## ilmenite NiTiO3 [R-3]
PBEsol+SOC results
remark: not the ground state
maximum local spin moment: 1.501 μB
magnitude of the largest atomic orbital magnetic moment: 0.144 μB
experiment: ordered moment = 2.2 μB (trigonal, for Ni, 4.2 K)

## Cd2Mn2SSe3 [P1], -1.2% uniaxial strain along [001]
TPSS results
maximum local spin moment: 4.300 μB

## Ca1 Mn1 O3 [Cmcm]
vdW-DF2 results
maximum local spin moment: 2.502 μB
magnetocrystalline anisotropy energy (positive for an easy axis): -0.004 meV atom⁻¹
magnetocrystalline anisotropy constant K (K > 0 for an easy axis): -0.039 MJ/m³
orbital moment m_orb of the most strongly magnetic element: -0.022 μB
experiment: Ca1 Mn1 O3 (orthorhombic perovskite, Pnma): ordered moment = 2.75 μB (for Mn)

## Li3 O4 U1 [Pmmm]
r2SCAN meta-GGA results
maximum local spin moment: 1.083 μB

## C12H20CoN2O12 [C2/m], 2 GPa
vdW-DF-C09 results
maximum local spin moment: 2.643 μB

## Na2IrF6 [P-31m], +1% biaxial strain in the (0001) plane, other dimensions held
r2SCAN meta-GGA results
maximum local spin moment: 0.606 μB

## Ni2 O6 Ta1 Y1 [R3]
TASK results
maximum local spin moment: 1.637 μB

## Ca3 Co2 O6 [R-3c]
HSE06 hybrid DFT results
maximum local spin moment: 3.030 μB
experiment: ordered moment = 5.1 μB (rhombohedral, single crystal, for Co, single-crystal magnetization)

## rutile VO2 [P42/mnm]
HSE06 hybrid DFT results
maximum local spin moment: 1.021 μB

## Cr1 O6 Sr2 Ta1 [P4/mcc]
DFT (PBEsol) results
remark: not the ground state
maximum local spin moment: 2.640 μB
median energy of optical transitions: 6.088 eV
ΔE relative to the I4/m configuration: 35.60 meV atom⁻¹

## Bi1 Fe1 O6 Sn1 Sr1 [R3]
optB88-vdW+U results
remark: not the ground state
maximum local spin moment: 4.245 μB

## MnBr2 [P4/nbm]
optB88-vdW results
maximum local spin moment: 4.367 μB
experiment: MnBr2 (trigonal, P-3m1): ordered moment = 5 μB (for Mn, 1.35 K)